Calculations on Ba4Ge3O10 (I4/mmm) with DFT (PBEsol) yield a ΔHf of -2.36 eV/atom.
Calculations on Fe8Pt (I4/mmm) (spins ferromagnetic) with r2SCAN meta-GGA yield a net spin moment of 2.49 μB per atom.
With vdW-DF2, we obtain for SnSeHBr (R3m) a DOS within ~0.2 eV of EF of 1.030 states/eV per atom and a mean Fermi speed of 2.555 10⁵ m/s.
With r2SCAN meta-GGA, we obtain for ZrTiTa12W2 (Fm-3) (+2% uniaxial strain along [110]) a DOS within ~0.4 eV of EF of 0.905 states/eV per atom, a total energy per atom referenced to zero strain of 3.117 meV/atom and a σ (uniaxial, tension positive) of 2.755 GPa.
With PET-OMAD-S (machine-learned potential), we obtain for AgInSe2 (R-3m) (+1% uniaxial strain along [11-20]) a total energy per atom referenced to zero strain of 0.412 meV/atom and a σ (uniaxial, tension positive) of 0.624 GPa.
With HSEsol, we obtain for NiIn4 (Im-3m) an average volume per atom of 22.0 Å^3/atom.
Calculations on purple plague (AuAl2) (Fm-3m) (-1% biaxial strain in the (111) plane) with DFT (PBEsol) yield an average volume per atom of 17.9 Å^3/atom. In experiments on unstrained AuAl2 (Fm-3m), the volume is 18.00 Å³/atom (diffraction).
Calculations on TaCu8 (I4/mmm) (on the lattice of TaCo8) with r2SCAN meta-GGA yield a DOS within ~0.2 eV of EF of 0.505 states/eV per atom.
Calculations on In2Ga2SeTe3 (R3m) (-2.4% biaxial strain in the (0001) plane) with r2SCAN meta-GGA (remark: doubtful) yield a DOS within ~0.2 eV of EF of 0.330 states/eV per atom and a total energy per atom referenced to zero strain of 7.863 meV/atom.
With rigid-ion Morse (force field), we obtain for CaSc2SiO6 (Cc) (remark: without LO-TO splitting) a highest Γ-point phonon frequency of 901 cm-1.
Calculations on Au4In3Sb (Cmmm) with r2SCAN meta-GGA yield an average volume per atom of 22.8 Å^3/atom.
With r²SCAN+rVV10, we obtain for CoSi4O10 (P4/ncc) a net spin moment of 0.20 μB per atom.
With r²SCAN+D3(BJ), we obtain for C10H4Bi2S2 (P21/c) (-1% biaxial strain in the (001) plane) a DOS within ~0.4 eV of EF of 0.086 states/eV per atom, a total energy per atom referenced to zero strain of 0.739 meV/atom and a ⟨σ∥⟩ (tension positive) of -0.740 GPa.
With SCAN, we obtain for C3Si7 (Cm) a DOS within ~0.2 eV of EF of 0.097 states/eV per atom.
With rev-vdW-DF2, we obtain for Zr2SnS2Se4 (P3m1) a ΔHf of -1.11 eV/atom.
Calculations on CePtSi (I41md) (at 3 GPa) with DFT (PBEsol) yield a DOS within ~0.2 eV of EF of 1.564 states/eV per atom.
With r2SCAN meta-GGA, we obtain for TiVO4 (I-4m2) an average volume per atom of 11.1 Å^3/atom.
Calculations on La2Pt4InSn3 (P-4m2) with r2SCAN meta-GGA yield a lattice constant a of 4.601 Å, a lattice parameter c of 10.75 Å, a crystallographic density Dx of 11.15 g/cm³ and an average nearest-neighbour interatomic distance of 2.811 Å.
With Stillinger-Weber (force field), we obtain for ZnHg2S2Se (Cmc21) a Hill shear modulus of 25.93 GPa, a Hill-averaged Young's modulus of 69.12 GPa, a Poisson's ratio (Voigt–Reuss–Hill average) of 0.333, a longitudinal sound velocity vl (polycrystalline) of 3.863 km/s, a S-wave velocity of the polycrystalline material of 1.933 km/s and a ΘD (elastic) of 222.8 K.
With HSE06 hybrid DFT, we obtain for TaC2 (P6/mmm) a calculated energy gap of 0.00 eV.
With DFT (PBEsol), we obtain for Cs4MgCdPb2 (C2/m) (remark: without LO-TO splitting) a highest Γ-point phonon frequency of 263 cm-1.
With DFT-LDA, we obtain for V4AuAlC2 (P-6m2) a ΔHf of -0.52 eV/atom.
Calculations on InScPt2Ga2 (P-3m1) (at 7.5 GPa) with WC yield a DOS within ~0.2 eV of EF of 0.431 states/eV per atom.
Calculations on MgPo (F-43m) with DFT-LDA yield an average volume per atom of 35.9 Å^3/atom.